Simulation summary

Li3Mn(CN2)N (P4/nmm, no. 129) / r2SCAN meta-GGA / maximum local moment m_max 3.44 μ_B / μ_0M_s 0.00 T / energy by which FM order is favored over the best competing order -917 meV per magnetic atom
Co2MnS4 (Imma) / DFT (PBE) / maximum local moment m_max 2.67 μ_B / μ_0M_s 0.17 T / absolute value of the spin polarization at E_F 21 %
LiCrGe2O6 (C2/c) / r2SCAN meta-GGA (remark: the magnetic order is undecided) / maximum local moment m_max 2.36 μ_B / μ_0M_s 0.31 T / energy by which FM order is favored over the best competing order 0.0 meV per magnetic atom; vs measured: LiCrGe2O6 (monoclinic pyroxene, low-temperature, P21/c): ordered moment = 2.33 μB (powder, for Cr, neutron diffraction)
Na2LiFe2O5 (P1, no. 1) / r2SCAN meta-GGA / maximum local moment m_max 3.46 μ_B / μ_0M_s 0.10 T / energy by which FM order is favored over the best competing order -150 meV per magnetic atom
europium(II) titanate (Pm-3m, no. 221) / DFT (PBE) / maximum local moment m_max 6.63 μ_B / μ_0M_s 0.00 T / absolute value of the spin polarization at E_F 0.0 % / energy by which FM order is favored over the best competing order -5 meV per magnetic atom; vs measured: EuTiO3 (perovskite, slightly tetragonal at low temperature, I4/mcm): saturation moment per atom = 1.346 μB (powder, SQUID magnetometry)
antiperovskite Mn3CuN (Pm-3m) / DFT (PBE) / maximum local moment m_max 2.47 μ_B / μ_0M_s 0.00 T / absolute value of the spin polarization at E_F 0.0 % / energy by which FM order is favored over the best competing order -108 meV per magnetic atom; vs measured: Mn3CuN (tetragonal, P4/mmm): ordered moment = 2.85 μB (for Mn, Mn I and II sites, approximate)
Ni2SiO4 (Cmmm) / r²SCAN+U+rVV10 / maximum local moment m_max 1.66 μ_B / μ_0M_s 0.00 T / energy by which FM order is favored over the best competing order -92 meV per magnetic atom; vs measured: Ni2SiO4 (Pnma): ordered moment = 2.03 μB (for Ni, 2 K, neutron powder diffraction)
Zn2Ni3RuO8 (R-3m, no. 166) / r2SCAN meta-GGA / maximum local moment m_max 1.41 μ_B / μ_0M_s 0.16 T / absolute value of the spin polarization at E_F 100 % / energy by which FM order is favored over the best competing order -70 meV per magnetic atom